1. monoclinic Pb4Sn4SeTe7 (space group Cm): HSE06 (remark: doubtful: the cell may not be fully relaxed) computed width of the largest electronic gap close to E_F 0.549 eV, computed energy of the lowest unoccupied state relative to the highest occupied state 0.549 eV
2. monoclinic lead metastannate (space group C2/c), nitrogen dopant on an oxygen site (site 1 of 3), 1-in-24 replacement: PBEsol computed width of the largest electronic gap close to E_F 0.852 eV, computed energy of the lowest unoccupied state relative to the highest occupied state 0.160 eV; vs measured: undoped PbSnO3 (Fd-3m): band gap 2.8 eV (powder, UV-vis diffuse reflectance)